Relaxed structures from a DFT study of interstitial Ag in LaAlO3 (R-3c)

They can include metastable forms and reference structures, such as a clean host or a free molecule. Learned potentials proposed many of the starting structures, and made any amorphous part.

A periodic cell (AgAl40La40O120, charge -1), relaxed in r2SCAN:
201
Lattice="-2.6844 -4.6495 13.1107 8.0532 7.7492 8.7405 -13.4219 1.5498 4.3702" pbc="T T T"
O -1.322 2.181 3.231
O 1.37 2.354 3.248
O -2.899 0.001 3.251
La 0.034 -0.033 3.264
Al -2.744 1.521 4.343
Al -8.057 1.548 4.365
O -1.407 0.606 5.405
O -6.762 0.658 5.421
La -0.144 2.854 5.382
La -5.381 3.091 5.443
O 1.306 0.816 5.48
O -9.436 0.885 5.483
O -4.089 0.874 5.472
O -7.924 3.074 5.488
O -2.596 3.067 5.456
O 2.592 3.165 5.487
Al -5.373 0.003 6.537
Al 1.948 4.659 6.48
Al -10.72 0.001 6.559
Al 0.004 -0.045 6.574
O -6.677 -0.854 7.601
O -1.3 -0.926 7.602
La -8.062 1.536 7.617
O -5.513 1.548 7.624
O -0.22 1.512 7.645
O -4.018 3.764 7.617
O -9.349 -0.668 7.657
O -3.992 -0.662 7.674
O -10.815 1.551 7.671
La -2.71 1.555 7.658
O -9.355 3.837 7.666
O -6.672 3.965 7.661
O -1.426 3.951 7.745
O 1.403 3.61 7.807
O 4.074 3.931 7.803
La 5.567 6.288 7.865
Al -8.049 -1.522 8.721
Al -2.677 -1.542 8.742
Al -10.753 3.131 8.747
Al -5.341 3.074 8.714
Al -0.057 3.078 8.758
La 2.688 4.624 9.746
O 3.994 6.825 9.743
O -1.375 -2.436 9.796
La -10.724 0.01 9.829
O -7.956 0.029 9.803
La -5.373 -0.007 9.825
O -2.499 0.019 9.804
La 0.011 -0.001 9.823
O 1.262 2.147 9.847
O -4.052 2.208 9.791
O -9.419 2.314 9.84
O -6.712 2.374 9.839
La -7.891 4.497 9.799
O -5.246 4.626 9.831
La -2.695 4.64 9.824
O -1.389 6.914 9.833
O -4.03 -2.144 9.914
O -13.234 -0.03 9.863
O -1.387 2.437 9.893
O 0.124 4.655 9.851
O 1.303 7.105 9.879
O 6.704 7.123 9.919
Al -5.344 -3.087 10.909
Al -8.041 1.533 10.931
Al -2.674 1.541 10.927
Al -5.334 6.212 10.915
Al -0.002 6.204 10.938
Al 5.367 6.196 10.965
O -3.983 -3.805 12.045
O -10.897 -1.519 11.972
La -8.047 -1.548 12.023
La -2.677 -1.53 12.013
O -0.164 -1.546 12
O -3.988 0.634 11.959
O 1.41 0.629 11.995
O -9.338 0.664 11.985
O -6.652 0.845 12.01
O -1.295 0.881 12.037
O -8.118 3.083 12.018
La -5.341 3.09 12.034
O -2.847 3.088 12.021
La 0.002 3.106 11.994
O 2.522 3.102 11.998
La -10.693 3.158 12.015
O -1.331 5.348 11.958
O 4.054 5.316 11.961
O -6.655 5.353 11.963
O -3.994 5.51 12.05
La -2.675 7.744 12.011
La 2.656 7.736 11.995
O -0.153 7.761 12.016
O -5.505 -1.595 12.068
O -12.031 0.908 12.068
O 1.363 5.551 12.061
O -5.438 7.752 12.074
Al -10.732 0.01 13.098
Al -5.363 -0.003 13.107
Al 0.001 0 13.08
Al -8.011 4.66 13.112
Al -2.67 4.658 13.089
Al 2.685 4.656 13.081
O -9.438 -0.924 14.138
O -1.313 3.837 14.082
O 4.018 3.789 14.122
La -10.741 -3.074 14.212
O -7.869 -3.116 14.184
La -5.37 -3.057 14.221
O -2.543 -3.058 14.162
O -4.072 -0.855 14.209
O -12.112 -0.669 14.221
O -6.766 -0.663 14.2
O -1.388 -0.647 14.22
O -10.549 1.531 14.213
La -8.043 1.556 14.199
O -5.227 1.565 14.168
La -2.673 1.578 14.244
O 0.174 1.556 14.162
La 2.701 1.567 14.163
O -6.718 3.771 14.16
O -4.041 3.99 14.23
O 1.331 3.996 14.218
La -5.301 6.176 14.226
O -2.554 6.215 14.191
La -0.004 6.188 14.192
O 2.839 6.202 14.191
La 5.358 6.19 14.213
O -4.051 8.464 14.218
O -9.402 3.958 14.252
O -7.81 6.205 14.252
Al -13.42 -1.54 15.293
Al -8.052 -1.548 15.276
Al -2.676 -1.541 15.292
Al -10.736 3.088 15.293
Al -5.362 3.102 15.291
Al 0.009 3.12 15.253
O -1.435 2.365 16.165
O -9.355 -2.434 16.35
O -8.216 0.014 16.331
La 0.056 -0.004 16.259
O -14.704 -2.421 16.37
O -12.03 -2.198 16.415
O -6.68 -2.204 16.394
La -10.738 0.007 16.38
La -5.372 0.042 16.399
O -2.79 -0.024 16.445
O -6.673 2.208 16.357
O -9.346 2.456 16.413
O -3.991 2.457 16.377
O 1.393 2.453 16.369
La -2.668 4.581 16.388
La -8.065 4.654 16.374
O -5.535 4.676 16.367
O -0.107 4.679 16.368
La 2.688 4.675 16.356
O 5.196 4.663 16.388
O -3.994 6.894 16.356
O -6.675 7.128 16.474
Al 2.81 1.634 17.371
Al -16.053 -3.061 17.5
Al -8.078 1.539 17.468
Al -5.358 6.204 17.489
Al -2.645 1.464 17.591
O -0.66 1.106 18.056
O -4.47 1.009 18.393
O 2.925 3.225 18.45
O -12.137 0.619 18.51
O -9.493 0.861 18.516
La -5.385 3.123 18.534
La 0.029 3.211 18.529
O -4.038 5.299 18.503
O 1.349 5.42 18.544
La -13.414 -1.553 18.569
O -6.921 0.592 18.593
O -7.902 3.098 18.559
O -2.554 3.05 18.611
O -6.734 5.543 18.621
O -1.362 5.512 18.584
Ag 1.44 0.574 19.008
O -2.411 0.297 19.129
Al -10.732 0.008 19.639
Al -5.426 0.003 19.648
Al -8.045 4.668 19.644
Al -2.686 4.653 19.655
O -9.347 3.818 20.627
O -0.352 1.491 20.717
O -10.779 1.594 20.651
La -8.061 1.556 20.722
O 1.373 3.714 20.666
O -4.03 3.832 20.743
O -5.537 1.569 20.77
O -6.705 3.996 20.821
O -1.323 4.03 20.815
La -5.362 6.193 20.764
La -2.857 1.66 20.889
Al -0.021 3.078 21.81
Al -5.404 3.129 21.869
O -9.227 2.325 22.806
La -8.036 4.658 22.936
O -6.675 2.421 23.028
O -5.224 4.666 22.956

A periodic cell (AgAl40La40O120, atomic moments summing to 0.7 μB), relaxed in r2SCAN:
201
Lattice="-2.6844 -4.6495 13.1107 8.0532 7.7492 8.7405 -13.4219 1.5498 4.3702" pbc="T T T"
O 1.433 2.394 3.188
La -5.371 -0.002 3.294
La 0.005 0.004 3.299
O -1.244 2.186 3.3
O -2.724 -0.045 3.382
Al -2.686 1.545 4.373
Al -8.056 1.552 4.376
O -9.495 0.916 5.448
O -4.134 0.921 5.445
O 1.236 0.911 5.433
O -2.617 3.133 5.394
La -0.015 3.094 5.441
O 2.714 3.14 5.368
La -2.673 -1.541 5.475
O -6.82 0.689 5.535
O -1.439 0.706 5.546
La -5.373 3.099 5.462
Al 2.644 4.632 6.504
Al -10.739 0.007 6.57
Al -5.375 0.002 6.561
Al 0.003 0.006 6.565
O 4.119 3.713 7.427
O -1.27 3.929 7.543
O -9.304 -0.684 7.598
O -3.931 -0.688 7.589
La -2.704 1.541 7.638
O -6.609 3.952 7.575
O -6.62 -0.913 7.673
O -1.251 -0.916 7.67
O -10.822 1.521 7.705
La -8.055 1.545 7.65
O -5.469 1.517 7.692
O -0.1 1.515 7.681
O -9.295 3.727 7.673
O -3.936 3.731 7.668
O 1.404 3.761 7.701
Al -8.063 -1.543 8.746
Al -2.692 -1.535 8.742
Al -10.747 3.103 8.739
Al -5.376 3.097 8.737
Al -0.089 3.061 8.696
Ag 3.925 5.372 8.821
O -4.128 -2.163 9.814
O -13.306 0.024 9.824
La -10.738 0.018 9.843
O -7.966 0.042 9.787
La -5.38 0.021 9.83
O -2.605 0.023 9.793
La -0.018 -0.011 9.836
O -1.493 2.424 9.766
O -6.818 2.461 9.807
La -8.057 4.64 9.813
La -2.692 4.647 9.831
O -5.284 4.67 9.785
O -0.118 4.675 9.802
O 1.254 7.058 9.837
O 6.638 7.094 9.792
O -1.441 -2.391 9.902
O -4.149 2.239 9.903
O 1.185 2.181 9.915
O -9.501 2.272 9.922
O -1.441 6.947 9.893
O 3.973 7.177 10.03
La 2.154 4.325 10.261
Al -5.373 -3.039 10.908
Al -8.052 1.547 10.932
Al -2.704 1.54 10.913
Al -5.324 6.165 10.905
Al 5.4 6.219 10.981
Al -0.084 6.255 10.957
O -3.9 -3.801 11.922
O -6.6 0.834 11.948
O -1.253 0.831 11.947
La -13.402 -1.536 12.003
La -8.06 -1.535 12.021
La -2.675 -1.534 12.021
O -9.301 0.627 12.036
O -3.928 0.639 12.039
O 1.451 0.58 12.048
O -11.987 0.872 11.971
La -10.73 3.118 12.028
La -5.376 3.088 12.026
O -2.768 3.075 12.048
O -6.626 5.317 12.024
O 4.065 5.293 12.023
O -3.953 5.487 11.968
O -5.363 7.741 12.028
La -2.688 7.754 12.032
O -10.87 -1.557 12.052
O -5.454 -1.583 12.066
O -0.101 -1.585 12.071
O -8.099 3.013 12.098
La -0.12 3.062 12.108
O -1.319 5.36 12.055
O 1.322 5.525 12.107
O -0.11 7.754 12.056
O 2.578 2.996 12.171
Al -10.747 0.009 13.115
Al -5.362 -0.008 13.112
Al 0.005 -0.017 13.115
Al -8.023 4.589 13.116
Al -2.704 4.664 13.12
Al 2.688 4.659 13.211
O -2.597 -3.059 14.149
O -8.023 -3.015 14.126
La -10.742 -3.088 14.2
La -5.385 -3.106 14.207
O -12.182 -0.635 14.189
O -6.807 -0.635 14.186
O -1.44 -0.63 14.183
La -8.048 1.534 14.204
La -2.701 1.546 14.214
La 2.677 1.54 14.211
O -10.639 1.57 14.161
O -5.248 1.561 14.172
O 0.106 1.576 14.169
O -6.789 3.725 14.24
O -9.504 3.996 14.215
O -4.113 3.999 14.188
La -5.349 6.202 14.222
O -2.611 6.232 14.187
La -0.021 6.201 14.22
O 2.798 6.237 14.19
O -4.121 -0.861 14.254
O -9.508 -0.84 14.275
O -1.423 3.811 14.256
O 3.957 3.815 14.273
O 1.277 4.02 14.273
O -7.765 6.119 14.316
O -4.111 8.462 14.28
Al -8.061 -1.552 15.294
Al -2.693 -1.551 15.284
Al -13.412 -1.538 15.307
Al -10.726 3.006 15.328
Al -5.369 3.091 15.297
Al 0 3.105 15.322
O -6.614 -2.281 16.298
O -11.978 -2.237 16.326
O -9.288 2.373 16.332
O -3.934 2.433 16.346
O -9.298 -2.46 16.419
O -14.649 -2.445 16.421
La -10.728 -0.03 16.4
O -8.134 -0.05 16.444
La -5.374 -0.016 16.379
O -2.805 -0.022 16.401
La -0.017 -0.007 16.381
O -6.605 2.171 16.411
O -1.262 2.188 16.393
O 1.419 2.4 16.355
O -5.492 4.636 16.41
O -0.123 4.628 16.443
O 5.274 4.616 16.448
La -8.059 4.651 16.377
La -2.684 4.657 16.399
La 2.683 4.661 16.401
O -3.937 6.847 16.42
O -6.611 7.099 16.395
Al 2.682 1.543 17.424
Al -16.053 -3.069 17.507
Al -8.048 1.541 17.483
Al -2.693 1.548 17.473
Al -5.369 6.204 17.49
O -10.646 -1.523 18.535
O -4.134 0.914 18.541
O -7.944 3.126 18.527
O 2.823 3.154 18.494
La -13.413 -1.542 18.584
O -1.457 0.648 18.572
O -12.185 0.681 18.648
O -6.818 0.691 18.643
O -9.493 0.91 18.556
O 1.284 0.909 18.574
La -5.374 3.1 18.564
O -2.565 3.118 18.551
La -0.013 3.102 18.582
O -4.12 5.324 18.614
O 1.245 5.355 18.628
O -6.792 5.564 18.574
O -1.445 5.577 18.565
Al -10.737 -0.005 19.666
Al -5.379 -0.006 19.652
Al -8.051 4.649 19.651
Al -2.691 4.658 19.669
La 3.054 1.788 20.459
O -0.267 1.662 20.611
La -8.041 1.544 20.745
La -2.703 1.541 20.747
O -9.311 3.732 20.739
O -6.63 3.954 20.711
O -1.278 4.028 20.735
O -10.837 1.511 20.797
O -5.458 1.517 20.792
O -3.947 3.749 20.769
O 1.445 3.745 20.754
Al -5.36 3.098 21.843
Al -0.039 3.161 21.85
O -9.424 2.264 22.941
O -6.777 2.438 22.914
La -7.939 4.695 22.858
O -5.303 4.695 22.897

A periodic cell (AgAl40La40O120, charge +2, atomic moments summing to 0.9 μB), relaxed in r2SCAN:
201
Lattice="-2.6844 -4.6495 13.1107 8.0532 7.7492 8.7405 -13.4219 1.5498 4.3702" pbc="T T T"
O 1.426 2.415 3.229
La -5.387 0.008 3.313
O -2.778 -0.025 3.34
La 0.019 0.011 3.295
O -1.253 2.185 3.285
Al -8.055 1.552 4.376
Al -2.686 1.55 4.369
O -4.124 0.917 5.448
O -2.575 3.119 5.422
La -0.024 3.091 5.442
O 2.774 3.127 5.399
La -2.674 -1.539 5.484
O -6.805 0.663 5.495
O -1.43 0.686 5.51
O -9.486 0.913 5.454
O 1.249 0.916 5.453
La -5.371 3.103 5.462
Al 2.64 4.619 6.482
Al -10.737 0.006 6.567
Al -5.377 0.005 6.558
Al -0.002 0.003 6.558
O 4.103 3.798 7.502
O -1.262 -0.915 7.649
O -9.31 -0.668 7.613
O -3.939 -0.66 7.607
La -8.056 1.549 7.646
La -2.703 1.545 7.637
O -6.621 3.988 7.614
O -1.268 3.962 7.595
O -6.628 -0.911 7.658
O -10.851 1.532 7.687
O -5.499 1.536 7.668
O -0.118 1.52 7.68
O -9.302 3.734 7.661
O -3.94 3.739 7.655
O 1.415 3.751 7.695
Al -8.063 -1.542 8.742
Al -2.69 -1.529 8.736
Al -10.739 3.101 8.74
Al -5.371 3.1 8.733
Al -0.072 3.061 8.713
Ag 4.025 5.425 8.74
O -4.118 -2.147 9.817
O -13.297 0.02 9.812
La -10.734 0.01 9.833
O -7.941 0.027 9.803
La -5.383 0.026 9.823
O -2.56 0.014 9.81
La -0.016 -0.019 9.834
O -1.464 2.438 9.807
O -6.805 2.465 9.818
La -8.04 4.642 9.796
La -2.688 4.641 9.828
O -0.03 4.647 9.842
O -5.248 4.653 9.807
O 1.253 7.077 9.832
O 6.634 7.099 9.784
O -1.42 -2.415 9.859
O -9.489 2.247 9.889
O -4.13 2.216 9.868
O 1.205 2.218 9.917
O -1.434 6.892 9.871
O 3.946 7.053 9.977
La 2.233 4.36 10.204
Al -5.372 -3.019 10.898
Al -2.704 1.538 10.914
Al -8.054 1.55 10.925
Al -5.304 6.16 10.896
Al -0.068 6.241 10.954
Al 5.41 6.232 10.998
O -3.893 -3.766 11.933
O -10.866 -1.564 12.044
O -0.128 -1.563 12.04
La -13.39 -1.531 11.991
La -8.062 -1.522 12.011
La -2.673 -1.53 12.016
O -9.314 0.637 12.026
O -3.945 0.642 12.023
O 1.43 0.6 12.032
O -12 0.873 11.986
O -6.622 0.863 11.975
O -1.268 0.866 11.991
La -10.743 3.088 12.018
La -5.361 3.081 12.015
O -2.791 3.077 12.043
O -6.626 5.323 12.018
O 4.073 5.278 12.01
O -3.939 5.508 11.98
O -0.125 7.747 12.044
O -5.342 7.753 12.007
La -2.683 7.759 12.022
O -5.486 -1.568 12.052
O -8.145 3.046 12.066
La -0.151 3.043 12.134
O 2.506 3.034 12.118
O -1.29 5.315 12.057
O 1.353 5.511 12.057
Al -10.742 0.002 13.113
Al -5.368 -0.001 13.107
Al 0.002 -0.019 13.114
Al -8.014 4.567 13.108
Al -2.705 4.658 13.121
Al 2.68 4.654 13.19
La -10.75 -3.08 14.205
La -5.368 -3.088 14.202
O -2.57 -3.069 14.17
O -7.965 -3.045 14.154
O -9.488 -0.862 14.245
O -4.111 -0.872 14.234
O -12.165 -0.64 14.197
O -6.796 -0.636 14.194
O -1.426 -0.633 14.2
La -8.048 1.523 14.208
La -2.72 1.533 14.228
La 2.683 1.535 14.203
O -10.625 1.57 14.168
O -5.244 1.565 14.176
O 0.124 1.568 14.174
O -6.795 3.752 14.234
O -1.436 3.763 14.239
O 3.944 3.774 14.234
O -9.508 4.018 14.216
O -4.122 4.011 14.191
O 1.25 4.025 14.24
La -5.333 6.208 14.206
O -2.588 6.218 14.194
La -0.024 6.204 14.225
O 2.814 6.223 14.187
O -7.86 6.163 14.25
O -4.104 8.439 14.255
Al -2.686 -1.551 15.291
Al -13.406 -1.536 15.307
Al -8.056 -1.548 15.294
Al -10.738 3.021 15.323
Al -5.371 3.097 15.296
Al -0.004 3.101 15.319
O -6.622 -2.246 16.33
O -9.305 -2.464 16.402
O -14.646 -2.435 16.414
O -11.98 -2.214 16.352
La -10.726 -0.023 16.398
O -8.169 -0.026 16.417
La -5.375 -0.01 16.387
O -2.812 -0.018 16.407
La -0.014 -0.01 16.366
O -6.622 2.178 16.39
O -1.256 2.178 16.397
O -9.307 2.418 16.36
O -3.939 2.438 16.358
O 1.422 2.428 16.357
La -8.055 4.641 16.398
O -5.505 4.639 16.403
O -0.144 4.631 16.429
O 5.242 4.632 16.417
La -2.69 4.653 16.402
La 2.685 4.667 16.389
O -3.944 6.841 16.403
O -6.618 7.088 16.366
Al 2.686 1.547 17.4
Al -16.038 -3.059 17.508
Al -8.046 1.544 17.478
Al -2.687 1.549 17.479
Al -5.369 6.201 17.481
O -7.912 3.12 18.532
O 2.859 3.168 18.472
La -13.407 -1.543 18.583
O -10.612 -1.534 18.552
O -12.17 0.662 18.613
O -6.799 0.67 18.606
O -1.439 0.663 18.594
O -9.48 0.914 18.563
O -4.112 0.909 18.557
O 1.292 0.924 18.58
La -5.366 3.097 18.558
O -2.55 3.112 18.557
La -0.002 3.111 18.562
O -4.117 5.313 18.602
O 1.251 5.333 18.601
O -6.8 5.573 18.563
O -1.434 5.572 18.57
Al -8.052 4.65 19.641
Al -10.733 -0.003 19.663
Al -5.373 -0.004 19.653
Al -2.685 4.653 19.665
La 3.133 1.841 20.386
La -8.031 1.546 20.736
O -0.197 1.587 20.71
O -9.306 3.727 20.72
O 1.451 3.732 20.744
O -6.62 3.987 20.722
O -1.261 3.999 20.726
O -10.87 1.528 20.773
O -5.467 1.533 20.766
La -2.723 1.543 20.754
O -3.935 3.74 20.77
Al -5.351 3.093 21.839
Al -0.043 3.184 21.852
La -7.906 4.706 22.827
O -9.409 2.239 22.904
O -6.766 2.435 22.904
O -5.267 4.673 22.918

A periodic cell (AgAl16La16O48, charge +1), relaxed in r2SCAN with forces of up to 0.15 eV/Å left:
81
Lattice="-5.3688 3.0997 8.7405 -5.3688 -3.0997 -8.7405 0 -6.1993 8.7405" pbc="T T T"
La -5.379 -3.104 -5.473
Al -5.386 -6.205 -4.306
O -6.667 -2.38 -3.426
O -4.023 -2.385 -3.309
O -5.333 -4.71 -3.204
Al -5.444 -3.139 -2.216
La -3.135 -1.305 -1.432
O -6.818 -3.812 -1.156
O -5.499 -1.481 -1.217
La -5.368 -6.218 -1.089
La -8.099 -1.562 -1.101
O -4.123 -3.814 -0.999
Al -5.358 -9.261 -0.011
Al -8.009 -4.692 -0.026
Al -2.73 -4.706 -0.006
Ag -1.366 -2.338 0.002
O -6.619 -5.481 0.944
O -3.964 -0.816 0.921
O -9.33 -0.854 0.981
O -5.297 -7.784 1.128
O -3.962 -5.535 1.119
La -5.36 -3.105 1.085
O -6.633 -0.851 1.141
O -7.951 -3.184 1.205
O -2.844 -3.256 1.289
O -1.282 -0.63 1.279
Al -5.37 -6.216 2.146
Al -8.008 -1.524 2.2
Al -2.733 -1.54 2.224
O -6.809 -6.921 3.213
O -5.44 -4.609 3.203
O -4.141 -2.224 3.231
O -8.123 0.047 3.187
O -2.804 0.034 3.22
La -2.699 -4.671 3.266
O -9.428 -2.28 3.295
La -5.378 -0.012 3.294
O -4.131 -6.948 3.363
La -7.977 -4.707 3.36
O -6.789 -2.282 3.414
O -1.415 -2.321 3.378
Al -5.366 -3.073 4.362
Al -2.72 1.512 4.362
O -3.955 -3.887 5.311
O -6.672 0.753 5.347
La -5.472 -6.16 5.362
O -2.681 -6.197 5.428
O -9.321 -3.917 5.363
La -2.712 -1.551 5.437
O -8.012 -6.254 5.52
O -6.644 -3.945 5.511
O -1.273 -3.93 5.532
La -8.076 -1.559 5.459
O -5.283 -1.599 5.51
O -3.945 0.666 5.5
Al -2.705 -4.589 6.524
Al -5.354 -0.023 6.508
Al -8.081 -4.65 6.579
O -6.803 -0.933 7.446
O -5.258 1.684 7.444
O -4.176 -5.357 7.522
O -9.49 -5.338 7.602
O -8.153 -3.083 7.596
La -5.398 -3.077 7.644
O -2.778 -3.061 7.581
O -1.473 -5.425 7.737
O -6.831 -5.39 7.778
O -4.117 -0.749 7.808
Al -5.439 -6.172 8.753
O -6.613 -2.336 9.727
La -2.684 -4.686 9.823
La -8.085 -4.648 9.811
O -5.306 -4.701 9.883
O -3.906 -2.41 9.943
La -4.936 -0.264 10.152
Al -5.381 -3.171 10.941
O -6.813 -3.833 11.93
O -5.404 -1.566 12.038
O -4.132 -3.877 12.153
Al -8.066 -4.659 13.032
La -5.389 -3.1 14.202

A periodic cell (AgAl16La16O48, charge +1), relaxed in r2SCAN with forces of up to 0.16 eV/Å left:
81
Lattice="-5.3688 3.0997 8.7405 -5.3688 -3.0997 -8.7405 0 -6.1993 8.7405" pbc="T T T"
La -5.346 -3.129 -5.505
Al -5.363 -6.213 -4.321
O -6.555 -2.236 -3.409
O -5.347 -4.642 -3.327
O -3.889 -2.384 -3.197
Al -5.307 -3.14 -2.231
La -7.622 -1.324 -1.462
O -6.798 -3.812 -1.221
La -5.371 -6.225 -1.1
La -2.667 -1.555 -1.107
O -5.301 -1.538 -1.127
O -4.133 -3.95 -1.031
Al -2.74 -4.694 -0.046
O -5.367 -7.739 1.045
O -6.595 -5.421 0.959
O -3.905 -0.721 0.99
La -5.368 -3.122 1.064
O -2.74 -3.133 1.089
O -6.602 -0.814 1.137
O -9.292 -0.54 1.128
O -3.944 -5.491 1.169
O -7.838 -3.203 1.206
O -1.24 -0.86 1.183
Al -5.385 -6.223 2.141
Al -8.021 -1.547 2.209
Al -2.734 -1.529 2.193
O -6.817 -6.95 3.126
O -9.526 -2.333 3.141
La -8.051 -4.642 3.245
O -4.154 -2.284 3.155
O -4.123 -7.039 3.343
O -5.393 -4.67 3.27
La -2.781 -4.73 3.324
O -8.06 -0.041 3.303
La -5.378 -0.021 3.259
O -2.695 -0.028 3.288
O -6.814 -2.359 3.381
O -1.489 -2.437 3.374
Al -5.376 -3.077 4.345
Al -8.034 1.508 4.354
O -9.28 -3.826 5.347
O -6.599 0.786 5.317
O -7.965 -6.151 5.38
O -2.649 -6.199 5.431
La -5.264 -6.142 5.378
O -3.918 -3.829 5.358
La -8.034 -1.548 5.44
O -5.357 -1.529 5.391
O -6.593 -3.887 5.536
La -2.697 -1.542 5.468
O -1.223 -3.92 5.577
O -3.888 0.762 5.559
Al -8.045 -4.593 6.51
Al -5.393 -0.026 6.486
Al -2.655 -4.648 6.562
O -9.455 -5.419 7.519
O -4.097 -5.383 7.53
O -5.57 1.634 7.492
O -8.09 -3.115 7.631
La -5.362 -3.121 7.629
O -4.113 -1.044 7.557
O -6.802 -0.758 7.566
O -1.446 -5.452 7.746
O -6.728 -5.41 7.681
O -2.668 -3.138 7.66
Al -5.299 -6.175 8.748
Al -0.021 -6.166 8.719
Al -2.647 -1.609 8.72
Ag -4.021 0.754 8.712
La -8.044 -4.65 9.813
O -5.315 -4.653 9.808
La -2.672 -4.643 9.804
O -6.681 -2.36 9.761
O -3.956 -2.344 9.92
La -5.795 -0.245 10.174
Al -5.363 -3.176 10.931
O -6.816 -3.884 11.904
O -4.128 -3.943 12.094
O -5.449 -1.62 12.064
Al -2.678 -4.657 13.026
La -5.361 -3.128 14.194

A periodic cell (AgAl16La16O48, charge -1), relaxed in r2SCAN:
81
Lattice="-5.3688 3.0997 8.7405 -5.3688 -3.0997 -8.7405 0 -6.1993 8.7405" pbc="T T T"
La -5.373 -3.094 -5.467
Al -2.683 -1.565 -4.339
O -6.505 -2.248 -3.476
O -5.29 -4.665 -3.294
O -3.98 -2.275 -3.197
Al -5.322 -3.085 -2.188
La -5.372 -6.188 -1.088
O -3.998 -3.77 -1.069
La -2.676 -1.562 -1.106
O -5.503 -1.51 -1.08
O -6.517 -4.03 -0.981
La -8.03 -0.994 -0.731
Al -2.683 -4.616 -0.04
O -2.568 -3.079 1.036
O -4.011 -0.825 1.03
O -5.301 -7.723 1.112
O -6.743 -5.501 1.061
O -4.048 -5.343 1.108
O -7.953 -3.052 1.08
La -5.381 -3.1 1.068
O -9.446 -0.77 1.139
O -1.351 -0.694 1.132
O -6.683 -0.647 1.208
Al -2.684 -1.543 2.107
Al -5.408 -6.185 2.183
Al -8.05 -1.537 2.254
O -4.055 -2.436 3.148
O -6.754 -7.001 3.199
La -2.665 -4.759 3.189
O -9.383 -2.382 3.232
O -1.287 -2.317 3.216
O -4.059 -6.916 3.349
La -8.056 -4.663 3.257
O -5.53 -4.649 3.256
O -6.724 -2.25 3.336
O -8.17 0.005 3.317
La -5.358 0.017 3.296
O -2.784 -0.032 3.285
Al -8.048 -7.712 4.334
Al -10.672 -3.129 4.339
Al -5.43 -3.127 4.338
La -2.703 -2.098 5.083
O -4.217 0.955 5.346
O -4.05 -4.029 5.381
O -9.362 -3.92 5.385
O -5.226 -1.57 5.441
O -6.738 0.685 5.428
O -7.948 -6.184 5.507
La -5.372 -6.21 5.456
O -2.565 -6.244 5.501
O -1.275 -3.939 5.48
O -6.71 -3.794 5.499
La -8.062 -1.519 5.469
Al -8.05 -4.562 6.525
Al -5.414 0.004 6.55
Ag -2.684 0.001 6.546
Al -2.685 -4.718 6.579
O -4.026 -5.48 7.607
O -9.458 -5.35 7.619
La -5.366 -3.068 7.647
O -2.788 -3.091 7.589
O -8.173 -3.041 7.609
O -6.756 -0.81 7.552
O -1.372 -5.356 7.72
O -6.687 -5.256 7.719
O -5.454 1.582 7.656
O -4.231 -0.828 7.842
Al -5.307 -6.154 8.765
Al -0.061 -6.151 8.763
Al -2.685 -1.568 8.769
O -5.211 -4.632 9.846
La -2.676 -4.619 9.842
O -6.677 -2.362 9.756
La -5.366 0.009 9.832
La -8.066 -4.52 9.911
O -3.978 -2.286 9.899
Al -5.326 -3.094 10.918
O -6.686 -3.934 11.996
O -3.991 -3.786 12.036
O -5.421 -1.559 11.991
La -5.366 -3.091 14.191

A periodic cell (AgAl16La16O48, charge -1), relaxed in r2SCAN with forces of up to 0.13 eV/Å left:
81
Lattice="-5.3688 3.0997 8.7405 -5.3688 -3.0997 -8.7405 0 -6.1993 8.7405" pbc="T T T"
La -5.383 -3.096 -5.433
O -5.168 -4.537 -3.407
O -6.849 -2.408 -3.275
O -4.136 -2.237 -3.319
Al -5.388 -3.066 -2.182
O -5.391 -1.487 -1.172
O -3.98 -3.826 -1.099
La -8.064 -1.561 -1.092
La -2.745 -1.547 -1.103
O -6.678 -3.611 -0.849
La -4.928 -6.457 -0.745
Al -2.647 -4.602 0.036
Al -0.031 -0.052 0.029
O -6.816 -0.747 1.014
O -1.454 -0.729 1.016
O -6.783 -5.506 1.108
O -4.05 -5.361 1.138
La -5.403 -3.095 1.104
O -2.661 -3.1 1.117
O -9.517 -0.882 1.148
O -4.136 -0.864 1.089
O -5.327 -7.799 1.195
O -8.112 -3.128 1.168
Al -2.716 -1.539 2.109
Al -8.108 -1.567 2.188
Al -5.402 -6.189 2.257
O -4.065 -2.37 3.24
O -6.701 -2.244 3.235
La -5.501 0.056 3.198
O -2.79 0.08 3.17
O -3.986 -6.874 3.292
La -8.107 -4.617 3.271
O -5.455 -4.627 3.261
La -2.711 -4.634 3.283
O -9.353 -2.388 3.329
O -1.342 -2.206 3.268
O -8.126 0.024 3.265
O -6.668 -6.997 3.351
Al -8.086 -7.665 4.346
Al -2.73 -7.731 4.405
Al -5.462 -3.123 4.351
Al -0.023 -3.093 4.369
La -3.148 -1.262 5.088
O -1.436 -4.091 5.241
O -6.824 -3.839 5.385
O -4.191 0.869 5.367
O -2.719 -6.253 5.539
O -8.046 -6.211 5.493
La -5.371 -6.201 5.478
O -9.485 -3.943 5.549
O -4.133 -3.916 5.487
La -8.101 -1.541 5.458
O -5.476 -1.546 5.468
O -6.853 0.709 5.526
Al -8.014 -4.679 6.534
Al -2.741 -4.694 6.561
Ag -1.45 -2.334 6.641
Al -5.455 0.042 6.585
O -6.619 -5.344 7.587
O -1.259 -5.315 7.636
O -3.986 -0.693 7.577
O -5.426 1.585 7.623
O -3.968 -5.536 7.689
O -7.988 -3.082 7.654
La -5.399 -3.081 7.659
O -6.654 -0.786 7.738
O -9.282 -5.498 7.751
O -3.015 -3.24 7.848
Al -5.378 -6.205 8.708
Al -2.749 -1.516 8.797
O -5.344 -4.647 9.848
La -2.717 -4.641 9.817
O -4.142 -2.207 9.819
La -7.979 -4.683 9.919
O -6.786 -2.38 9.893
La -5.392 0.002 9.874
Al -5.376 -3.051 10.936
O -3.971 -3.738 11.977
O -5.381 -1.487 11.972
O -6.667 -3.88 12.101
La -5.42 -3.067 14.208
